Q: What does PET-OMAD-S+D3(BJ) (machine-learned potential) give for triclinic C18H12Br4 [P-1, #2] ((001)-plane biaxial strain: -1.2%)?
A: The average volume per atom is 11.6 A^3/atom.

Q: What does r²SCAN+D3(BJ) give for TaNb2WC4 [R3m] (R3m order with 20% unlike pairs)?
A: The average volume per atom is 10.9 A^3/atom.

Task: estimate the mBEEF result for epsilon1-Cu3Ge [Pmmn, #59].
Answer: average volume per atom 12.3 A^3/atom

Q: What does r²SCAN+rVV10 give for trigonal Co2Ga2Se5 [P-3m1, #164]?
A: The average volume per atom is 20.5 A^3/atom.

Q: What does r2SCAN give for cubic CaSn3 [Pm-3m, #221]?
A: The average volume per atom is 26.7 A^3/atom.
Experimentally, it has a volume of 26.49 Å³/atom (diffraction).

Task: estimate the PET-OMat-S (machine-learned potential) result for Ca8CuNi3 [Pm].
Answer: average volume per atom 28.9 A^3/atom

Q: What does r2SCAN give for orthorhombic Hg2Zn2STe3 [Pmmm, #47]?
A: The average volume per atom is 24.6 A^3/atom.

Task: estimate the MACE-MPA-0 (machine-learned potential) result for trigonal YLuTi2O6 [P-3m1, #164].
Answer: average volume per atom 12.7 A^3/atom

Q: What does HSE06+D3(BJ) give for trigonal TaW2S2Se4 [P3m1, #156] (P = 4 GPa)?
A: The average volume per atom is 18.2 A^3/atom.

Q: What does MACE-MPA-0 (machine-learned potential) give for Sr2Pd4As3Pb [P-4m2] (-1.5% biaxial strain in the (110) plane)?
A: The average volume per atom is 21.3 A^3/atom.

Q: What does HSE06+D3(BJ) give for monoclinic C2H6Hg [P21/c, #14]?
A: The average volume per atom is 10.9 A^3/atom.

Task: estimate the SevenNet-0 (machine-learned potential) result for Cu3GeO4 [I-42m].
Answer: average volume per atom 12.0 A^3/atom

Task: estimate the PET-MAD-S 1.6 (machine-learned potential) result for triclinic Zn3CdGa2N2O4 [P1, #1].
Answer: average volume per atom 12.3 A^3/atom

Q: What does PET-MAD-S 1.6 (machine-learned potential) give for monoclinic In2O3 [C2/m, #12]?
A: The average volume per atom is 12.2 A^3/atom.
Experimentally, In2O3 (R-3c) has a volume of 12.61 Å³/atom (diffraction).

Task: estimate the SevenNet-l3i5 (machine-learned potential) result for rhombohedral MnAgCu2 [R-3m, #166] (P = 5 GPa).
Answer: average volume per atom 13.6 A^3/atom

Task: estimate the LDA result for tetragonal Sr2HgGe [P4/mmm, #123] (P4/mmm-type order, 33% pairs of dissimilar atoms).
Answer: average volume per atom 27.5 A^3/atom

Q: What does PBEsol give for cubic Au12Zn3Cu [Im-3m, #229] ((001)-plane biaxial strain: -2.4%)?
A: The average volume per atom is 16.2 A^3/atom.

Q: What does LDA give for CsNa2VSe4 [I-42m]?
A: The average volume per atom is 29.1 A^3/atom.

Task: estimate the PBEsol result for Li3AsS3Te [R3m].
Answer: average volume per atom 28.6 A^3/atom

Q: What does PBEsol give for tetragonal Sc2CrCo9 [P4/mmm, #123] (remark: doubtful)?
A: The average volume per atom is 11.5 A^3/atom.

Task: estimate the PBEsol result for tetragonal FeCo8 [I4/mmm, #139].
Answer: average volume per atom 10.5 A^3/atom

Q: What does PBEsol give for BaIrSnO6 [P312]?
A: The average volume per atom is 15.7 A^3/atom.

Task: estimate the r2SCAN result for tetragonal Ti4PtAl5 [P4/mmm, #123].
Answer: average volume per atom 15.7 A^3/atom

Task: estimate the r2SCAN result for Sn3Te4 [C2/m] (remark: doubtful).
Answer: average volume per atom 32.9 A^3/atom